Computed values

Compound  Space group  Case  Functional  V/N [Å3/atom]  lab value
HfZrTi2As2  I4mm  -  DFT-PBEsol  17.0  -
ZnTlAlSe3Te  #1  (001) biaxial strain, ε = -0.5%  PET-MAD-S 1.6 (machine-learned potential)  27.6  -
ordered Sn0.375Si0.625  #215  -  hybrid DFT (HSE06)  25.2  -
Cs2SrF4  #139  under 2 GPa pressure  DFT-PBEsol  22.2  -
c-BN  -  uniaxial strain ∥ [001]: +1%  r2SCAN+D3(BJ)  5.9  unstrained BN (F-43m): volume 5.91 Å³/atom (diffraction)
CdAlAsO  Pca21  -  hybrid DFT (HSE06)  18.9  -
ordered Si0.5Ge0.1Sn0.4  #160  under 2 GPa pressure  DFT (r2SCAN)  25.3  -
wurtzite BP  -  uniaxial strain ∥ [0001]: -1.6%  PET-OMAD-S+D3(BJ) (machine-learned potential)  11.2  unstrained BP (F-43m): volume 11.77 Å³/atom (diffraction)
AgO2F6  #2  under 1 GPa pressure  r2SCAN+D3(BJ)  12.3  -
NbPtCu2  P4/mmm  -  DFT (r2SCAN)  14.4  -
V4Rh  #87  -  SevenNet-l3i5 (machine-learned potential)  13.6  -
WAlO4  #65  -  hybrid DFT (HSE06)  9.8  WAlO4 (C2/m): volume 9.78 Å³/atom (diffraction)
HfSnS4  #164  -  r2SCAN+D3(BJ)  22.6  -
Sn7Ge4Si  #156  (0001) biaxial strain, ε = +0.8%  GFN1-xTB (tight binding)  29.5  -
GeGaSbSe  #156  -  r2SCAN+rVV10  27.3  -
TaSi2  #63  -  hybrid DFT (HSE06)  14.9  TaSi2 (P6422): volume 14.47 Å³/atom (diffraction)